First-principles data

Formula  Symmetry  System  Functional  Remark  Result  lab value
LaYGeI2  R3m, No. 160  freestanding sheet, 2 layers thick  DFT-PBE  doubtful  electron affinity χ 4.4 eV  -
GaAlO3  Cm  neutral O vacancy (next to 3 Al), 30-atom cell  DFT-PBEsol  -  mean outward NN displacement Δr around the defect -0.019 Å; largest displacement magnitude among host-lattice atoms 0.190 Å  -
ordered RuTe0.5Se1.5  P21, No. 4  -  PET-OMat-S (machine-learned potential)  -  atomic volume 19 A^3/atom  -
Ca4CTeI2  C2/m, No. 12  -  DFT-PBE  -  shortest nearest-neighbor distance 2.475 Å  -
CoFe  P21/m, No. 11  (010) surface plane, 5.9 Å thick layer  AM05  -  DOS within ~0.2 eV of EF 0.980 states/eV per atom; DOS spin polarization near EF -66.70 %; maximum local spin moment 2.780 μB  -
rock-salt CaTe  Fm-3m  -  DFT-PBE  -  atomic volume 33 A^3/atom  volume = 31.93 Å³/atom (diffraction)
GeSb2Te4  R3m  sheet, 1 layer  HSEsol  doubtful  IP 4.9 eV  -
La2YAl3O9  P-3m1, No. 164  -  WC  -  orientationally averaged effective hole mass (harmonic average) 0.839 m₀  -
corundum-type diindium trioxide  R-3c, No. 167  (0001) surface plane, 7.4 Å thick layer  DFT-PBEsol  doubtful: it includes the strain energy of another functional's geometry  E_surf 1.0 J m⁻²  -
PdPTe  Cm, No. 8  (010) surface plane, 7.3 Å thick layer  DFT (LDA)  -  E_surf 0.8 J m⁻²  -
rhenium monosilicide (ReSi)  P213, No. 198  (001) surface plane, 7.1 Å thick layer  r2SCAN+rVV10  -  theoretical energy gap 0.0 eV  bulk ReSi (FeSi type, P213): band gap = 0 eV (a metal, no gap)
LaBiFe2O6  R3  -  vdW-DF-cx  doubtful: it includes the strain energy of another functional's geometry  E_form -2.0 eV per atom  -
NiCu2  Immm, No. 71  -  PET-OMat-S (machine-learned potential)  -  atomic volume 11 A^3/atom  -
ordered TlSe0.75S0.25  Fmm2, No. 42  -  rev-vdW-DF2  -  E_form -0.3 eV per atom  -
CuI  P3m1  -  PBEsol+D3(BJ)  -  theoretical largest energy gap near the Fermi level 1.546 eV; theoretical energy separation between the highest filled and lowest empty states 1.546 eV  CuI (F-43m): band gap = 3.0 eV (approximate)
ScAg2  -  (001)-cut slab, t ≈ 14 Å, outermost Ag atoms replaced with Au  DFT-PBEsol  -  DOS within ~0.2 eV of EF 0.710 states/eV per atom  -